Computed values

According to HSE06, In2(BF4)F (P-1) has a calculated minimum direct band gap of 2.68 eV.
According to HSE06, InCrHf2Se6 (R-3) has a calculated minimum direct band gap of 1.57 eV.
At the HSE06 level, IrPS (Pca2_1) shows a calculated minimum direct band gap of 3.33 eV.
At the HSE06 level, KNaO (P4/nmm) shows a calculated minimum direct band gap of 4.06 eV.
According to HSE06, CsCuSe (Cmcm) has a calculated minimum direct band gap of 2.82 eV, a ρ of 4.22 g/cm^3 and a decomposition energy (negative if stable) of 53 meV/atom.
At the HSE06 level, Cs2AgCl (R-3m) shows a calculated minimum direct band gap of 2.36 eV.
At the HSE06 level, Ba2NbSbO6 (R3) shows a calculated minimum direct band gap of 3.69 eV.
At the HSE06 level, LiSb5S8 (P-1) shows a calculated minimum direct band gap of 1.89 eV and a calculated band gap with SOC of 1.76 eV.
At the HSE06 level, CsNaHfF6 (F-43m) shows a calculated minimum direct band gap of 9.58 eV.
According to HSE06, ScSnCl4F (C2) has a calculated minimum direct band gap of 4.04 eV.
According to HSE06, lithium bifluoride (R-3m) has a calculated minimum direct band gap of 10.51 eV.
According to HSE06, InTeBr (Pnnm) has a calculated minimum direct band gap of 2.42 eV.
At the HSE06 level, Ca3SbH(BH4)2 (P2_1) shows a calculated minimum direct band gap of 2.69 eV and a calculated band gap with SOC of 2.54 eV.
At the HSE06 level, RbAuS (Cmcm) shows a calculated minimum direct band gap of 3.15 eV.
According to r²SCAN, CaCd2P2 (P-3m1) has a calculated minimum direct band gap of 1.34 eV. When it is measured, the band gap is 1.58 eV (powder, photoluminescence).
At the HSE06 level, Li3BiBrCl5 (P1) shows a calculated minimum direct band gap of 4.89 eV.
According to HSE06, BiSBr (P4/nmm) has a calculated minimum direct band gap of 1.26 eV. Measurements on BiSBr (Pnma) find a smallest direct gap of 2.03 eV (film, photothermal deflection spectroscopy).
At the LDA level, YP2O6F (C2) shows a calculated minimum direct band gap of 5.56 eV.
According to HSE06, RbAs (P21/c) has a calculated minimum direct band gap of 1.37 eV.
At the HSE06 level, Cs2SeF6 (P-3m1) shows a calculated minimum direct band gap of 5.73 eV.
At the r2SCAN+rVV10 level, lutetium oxybromide (P4/nmm) shows a calculated minimum direct band gap of 4.72 eV.
At the HSE06 level, LiTaO2 (R3m) shows a calculated minimum direct band gap of 2.75 eV.
According to HSE06, KBi2SbO6 (R3) has a calculated minimum direct band gap of 4.05 eV.
According to r2SCAN+U, RbLiO (Pnma) has a calculated minimum direct band gap of 3.05 eV.